With GGA-PBEsol, we obtain for TaNbMoP3 (R3) a lattice constant a of 5.650 angstrom, a lattice parameter c of 9.795 angstrom, a mass per unit volume of 8.511 g/cm^3, an average nearest-neighbor distance of 2.486 angstrom, a minimum distance from Ta to its nearest neighbors of 2.491 angstrom and a longest Ta–X distance (X = first-shell neighbor) of 2.501 angstrom.
Calculations on FeNbSe4 (P2/m) (at a pressure of 3 GPa) with rev-vdW-DF2 yield a lattice constant a of 5.659 angstrom, a unit-cell parameter b of 3.403 angstrom, a lattice parameter c of 5.931 angstrom, a mass per unit volume of 6.756 g/cm^3 and an average nearest-neighbor distance of 2.445 angstrom.
With r2SCAN meta-GGA, we obtain for TaNb5C2N4 (C2/m) (ε_biax = -1.6% in the (010) plane) a lattice constant a of 16.11 angstrom, a unit-cell parameter b of 3.163 angstrom, a lattice parameter c of 5.350 angstrom, a mass per unit volume of 9.371 g/cm^3, an average nearest-neighbor distance of 2.168 angstrom and a minimum distance from C to its nearest neighbors of 2.140 angstrom.
With PBE+D3(BJ), we obtain for SbTaP2I2 (P-6m2) a lattice constant a of 3.822 angstrom, a lattice parameter c of 12.57 angstrom, a mass per unit volume of 6.457 g/cm^3, an average nearest-neighbor distance of 2.771 angstrom, a minimum distance from Ta to its nearest neighbors of 2.491 angstrom and a longest Ta–X distance (X = first-shell neighbor) of 2.491 angstrom.
Calculations on ScAl3N4 (P-43m) with GGA-PBEsol yield a lattice constant a of 4.500 angstrom, a mass per unit volume of 3.316 g/cm^3 and an average nearest-neighbor distance of 1.934 angstrom.
Calculations on Ba2SrTi3O9 (Cmmm) with GGA-PBEsol yield a lattice constant a of 5.585 angstrom, a unit-cell parameter b of 16.74 angstrom, a lattice parameter c of 3.946 angstrom, a mass per unit volume of 5.850 g/cm^3, an average nearest-neighbor distance of 2.131 angstrom and a minimum distance from Ba to its nearest neighbors of 2.790 angstrom.
Calculations on Pb2SnGe (P-4m2) (-1% [110] uniaxial strain) with r2SCAN meta-GGA yield a lattice constant a of 4.618 angstrom, a lattice parameter c of 6.595 angstrom, a mass per unit volume of 7.153 g/cm^3, an average nearest-neighbor distance of 2.808 angstrom, a minimum distance from Sn to its nearest neighbors of 2.900 angstrom and a longest Sn–X distance (X = first-shell neighbor) of 2.900 angstrom.
Calculations on GeSn4 (R-3m) (+1.2% uniaxial strain along [010]) with GGA-PBEsol yield a lattice constant a of 4.503 angstrom, a lattice parameter c of 55.20 angstrom, a mass per unit volume of 5.577 g/cm^3, an average nearest-neighbor distance of 2.724 angstrom, a minimum distance from Sn to its nearest neighbors of 2.653 angstrom and a longest Sn–X distance (X = first-shell neighbor) of 2.836 angstrom.
Calculations on Co2Ni3Si10 (C2/m) (ε_biax = +2% in the (001) plane) with GGA-PBE yield a lattice constant a of 12.89 angstrom, a unit-cell parameter b of 3.884 angstrom, a lattice parameter c of 9.317 angstrom, a mass per unit volume of 4.776 g/cm^3, an average nearest-neighbor distance of 2.329 angstrom and a minimum distance from Ni to its nearest neighbors of 2.340 angstrom.
With GGA-PBEsol, we obtain for CoNi3Al4 (P4/mmm) a lattice constant a of 4.039 angstrom, a lattice parameter c of 5.701 angstrom, a mass per unit volume of 6.124 g/cm^3, an average nearest-neighbor distance of 2.469 angstrom, a minimum distance from Co to its nearest neighbors of 2.465 angstrom and a longest Co–X distance (X = first-shell neighbor) of 2.465 angstrom.
With GGA-PBE, we obtain for TiW2Ta2 (Cm) (-2.4% [001] uniaxial strain) a lattice constant a of 13.46 angstrom, a unit-cell parameter b of 4.603 angstrom, a lattice parameter c of 2.746 angstrom, a mass per unit volume of 15.30 g/cm^3, an average nearest-neighbor distance of 2.746 angstrom and a minimum distance from W to its nearest neighbors of 2.746 angstrom.
With GGA-PBEsol, we obtain for Y2Hf2O5Se2 (I4/mmm) (at 4 GPa) a lattice constant a of 3.883 angstrom, a mass per unit volume of 7.144 g/cm^3, an average nearest-neighbor distance of 2.235 angstrom and a mean distance between the hafnium site and the 5 closest atoms of 2.004 angstrom.
Calculations on Mg4Zn3O7 (R3m) (ε_biax = -0.5% in the (0001) plane) with GGA-PBEsol yield a lattice constant a of 2.985 angstrom, a lattice parameter c of 51.43 angstrom, a mass per unit volume of 5.089 g/cm^3, an average nearest-neighbor distance of 2.106 angstrom, a minimum distance from O to its nearest neighbors of 2.092 angstrom and a longest O–X distance (X = first-shell neighbor) of 2.135 angstrom.
With GGA-PBEsol, we obtain for KCr3O8 (C2/m) a lattice constant a of 8.611 angstrom, a unit-cell parameter b of 5.419 angstrom, a lattice parameter c of 7.619 angstrom, a mass per unit volume of 3.026 g/cm^3, an average nearest-neighbor distance of 1.760 angstrom and a lattice angle β of the conventional cell of 94.21 °. In experiments on it, a = 8.572, b = 5.463, c = 7.623 Å (X-ray powder diffraction, on the paper's own axes).
Calculations on Sn2Si3C4Ge (P3m1) (ε_biax = -1.5% in the (0001) plane) with rev-vdW-DF2 yield a lattice constant a of 3.120 angstrom, a lattice parameter c of 16.84 angstrom, a mass per unit volume of 5.172 g/cm^3, an average nearest-neighbor distance of 2.033 angstrom, a minimum distance from Si to its nearest neighbors of 1.855 angstrom and a longest Si–X distance (X = first-shell neighbor) of 1.917 angstrom.
Calculations on TiSn3Se8 (P2/m) (+1.5% biaxial strain in the (100) plane) with r²SCAN+D3(BJ) yield a lattice constant a of 6.058 angstrom, a unit-cell parameter b of 7.668 angstrom, a lattice parameter c of 6.648 angstrom, a mass per unit volume of 5.569 g/cm^3, an average nearest-neighbor distance of 2.650 angstrom and a minimum distance from Sn to its nearest neighbors of 2.702 angstrom.
With GGA-PBE, we obtain for NbRu2Co (P4/mmm) a lattice constant a of 3.815 angstrom, a lattice parameter c of 3.811 angstrom, a mass per unit volume of 10.60 g/cm^3 and an average nearest-neighbor distance of 2.696 angstrom.
With GGA-PBEsol, we obtain for RuCu4Al10 (R-3m) (ε_biax = +0.8% in the (0001) plane) a lattice constant a of 4.090 angstrom, a lattice parameter c of 49.86 angstrom, a mass per unit volume of 4.311 g/cm^3, an average nearest-neighbor distance of 2.490 angstrom, a minimum distance from Cu to its nearest neighbors of 2.475 angstrom and a longest Cu–X distance (X = first-shell neighbor) of 2.548 angstrom.
Calculations on Li2AgSb (Cmcm) with GGA-PBE yield a lattice constant a of 8.091 angstrom, a unit-cell parameter b of 7.386 angstrom, a lattice parameter c of 5.544 angstrom, a mass per unit volume of 4.881 g/cm^3 and an average nearest-neighbor distance of 2.786 angstrom.
Calculations on Zr2HfO6 (I4/mmm) with r2SCAN meta-GGA yield a lattice constant a of 3.586 angstrom, a lattice parameter c of 15.22 angstrom, a mass per unit volume of 7.752 g/cm^3, an average nearest-neighbor distance of 2.193 angstrom, a minimum distance from Zr to its nearest neighbors of 2.200 angstrom and a longest Zr–X distance (X = first-shell neighbor) of 2.202 angstrom.
With GGA-PBE, we obtain for Fe2Si5 (P4/mmm) a lattice constant a of 2.683 angstrom, a lattice parameter c of 25.70 angstrom, a mass per unit volume of 4.524 g/cm^3, an average nearest-neighbor distance of 2.358 angstrom, a minimum distance from Fe to its nearest neighbors of 2.348 angstrom and a longest Fe–X distance (X = first-shell neighbor) of 2.683 angstrom.
Calculations on CdZn3Te4 (Amm2) (+2.4% uniaxial strain along [001]) with GGA-PBE yield a lattice constant a of 4.395 angstrom, a unit-cell parameter b of 8.804 angstrom, a lattice parameter c of 12.87 angstrom, a mass per unit volume of 5.463 g/cm^3, an average nearest-neighbor distance of 2.699 angstrom and a minimum distance from Zn to its nearest neighbors of 2.662 angstrom.
With GGA-PBE, we obtain for Sm2Ni9Zn3 (C222) a lattice constant a of 4.936 angstrom, a unit-cell parameter b of 8.862 angstrom and a lattice parameter c of 8.847 angstrom.
Calculations on HgMg3S2Se2 (P3m1) with r2SCAN meta-GGA yield a lattice constant a of 4.155 angstrom, a lattice parameter c of 13.50 angstrom, a mass per unit volume of 4.077 g/cm^3, an average nearest-neighbor distance of 2.500 angstrom, a minimum distance from Hg to its nearest neighbors of 2.566 angstrom and a longest Hg–X distance (X = first-shell neighbor) of 2.667 angstrom.